{"compound": "PbCdNa2", "space_group": "F-43m", "system": "neutral Cd vacancy, 32-atom supercell", "method": "GGA-PBE", "density of electronic states g(E) within roughly 0.4 eV on either side of the Fermi level [states/eV per atom]": 0.286}
{"compound": "Mo2W2S5Se3", "system": "I incorporated on the Se sublattice (site 2 of 3) in a sheet, 11.1% I doping", "method": "HSEsol", "remark": "doubtful", "calculated maximum bandgap in the neighbourhood of the Fermi energy [eV]": 1.122}
{"compound": "PdAuIn4Sb4", "space_group": "C222", "system": "(010) surface, 17.7 Å film", "method": "GGA-PBEsol", "surface energy per unit area [J m-2]": 0.41}
{"compound": "zinc-blende GaN", "space_group": "F-43m", "system": "(110) surface, 9.5 Å film", "method": "HSE06@PBE", "VBM depth below vacuum [eV]": 6.66, "experimental value": "GaN (P63mc): ionisation energy = 7.5 eV (p-type; sum of electron affinity and band gap)"}
{"compound": "In6TeSe3S2", "system": "sheet", "method": "GGA-PBE", "mixing energy relative to isostructural In3Se2S and In3Te2S sheets [meV per atom]": -1.855}
{"compound": "Al7Pt3MoW", "space_group": "P312", "method": "PET-OMAD-S (machine-learned potential)", "elastic modulus C44 [GPa]": 67.77, "Hill-averaged Poisson ratio": 0.300}
{"compound": "wurtzite ZnO", "method": "GGA-PBE", "unit cell dimension a [angstrom]": 3.279, "unit-cell edge length c [angstrom]": 5.294, "experimental value": "a = 3.249 Å"}
{"compound": "bcc Ba", "system": "substitutional Cs impurity, on 1 of 32 sublattice sites", "method": "r²SCAN", "remark": "doubtful: it includes the strain energy of another functional's geometry", "substitution energy E_sub [eV]": 0.67}
{"compound": "NbTa2Si6", "space_group": "C222", "system": "(001) facet, 19.8 Å slab", "method": "r2SCAN+rVV10", "electron work function [eV]": 4.26}
{"compound": "Al6Pt3NiRu2", "space_group": "Cm", "method": "PET-OMat-S (machine-learned potential)", "E_f [eV/atom]": -0.86}
{"compound": "InGaS2", "space_group": "R3m", "system": "sheet, 2 layers", "method": "PBE+D3(BJ)", "directionally averaged hole effective mass (harmonic mean) [m_e]": 3.601}
{"compound": "Zr2N", "space_group": "P42/mnm", "system": "(100) surface, 8.1 Å film", "method": "GGA-PBEsol", "mean nearest-neighbour (NN) spacing [angstrom]": 2.210, "slab thickness d between the centres of the outermost atoms [angstrom]": 6.918, "shortest interatomic distance d_min [angstrom]": 2.123}
{"compound": "SnMnH3", "space_group": "Cmcm", "system": "atomically thin sheet, thickness of 2 layers", "method": "LDA", "remark": "doubtful", "cleavage energy Ecl [J m-2]": 0.34}
{"compound": "ZnCd", "space_group": "P-6m2", "system": "(11-20) facet, 5.8 Å slab", "method": "PET-OMat-S (machine-learned potential)", "surface energy per unit area [J m-2]": 0.41}
{"compound": "MoWS2Se2", "space_group": "Cm", "system": "atomically thin sheet, 1L", "method": "LDA", "calculated bandgap [eV]": 1.69, "experimental value": "MoWS2Se2 (alloy, P63/mmc): optical gap = 1.74 eV (nanostructure, UV-Vis absorbance)"}
{"compound": "monoclinic KO3Cl", "system": "(010) facet, 16.8 Å slab", "method": "PBE+D3", "electron affinity (EA) [eV]": 2.03}
{"compound": "marcasite-type OsP2", "space_group": "Pnnm", "method": "revTPSS", "E_f [eV/atom]": -0.50, "experimental value": "formation enthalpy = -33 kcal/mol (298 K)"}
{"compound": "CrTiCN", "space_group": "R3m", "method": "r²SCAN", "remark": "not the ground state", "density of electronic states g(E) within roughly 0.2 eV on either side of the Fermi level [states/eV per atom]": 0.399, "Fermi velocity averaged over the Fermi surface [10⁵ m/s]": 3.776, "degree of spin polarisation around EF [%]": 48.60, "largest local magnetic moment (spin contribution) [μ_B]": 2.051}
{"compound": "KI", "space_group": "Immm", "system": "Se incorporated on the I sublattice, 1-in-16 doping, with -2.25% equibiaxial strain parallel to (110)", "method": "LDA", "remark": "doubtful: it includes the strain energy of another functional's geometry", "substitution energy E_sub [eV]": 3.34}
{"compound": "andalusite (Al2SiO5)", "system": "Ga incorporated on the Al sublattice (6-fold site), on 1 of 8 sublattice sites", "method": "r²SCAN", "substitution energy E_sub [eV]": 3.26}
{"compound": "ZrHf2Se6", "space_group": "R-3", "system": "atomically thin sheet, thickness of 2 layers", "method": "PBE+D3(BJ)", "electron affinity (EA) [eV]": 5.10}
{"compound": "rutile GeO2", "system": "(101) facet, 7.2 Å slab", "method": "HSE06@PBE", "VBM depth below vacuum [eV]": 8.82}
{"compound": "TaW2N3", "space_group": "P-6m2", "system": "O substituting for N (site 3 of 4), 5.56% O", "method": "GGA-PBE", "density of electronic states g(E) within roughly 0.4 eV on either side of the Fermi level [states/eV per atom]": 0.376}
{"compound": "MoWNb2", "space_group": "Cmm2", "method": "GGA-PBE", "density of electronic states g(E) within roughly 0.2 eV on either side of the Fermi level [states/eV per atom]": 0.658}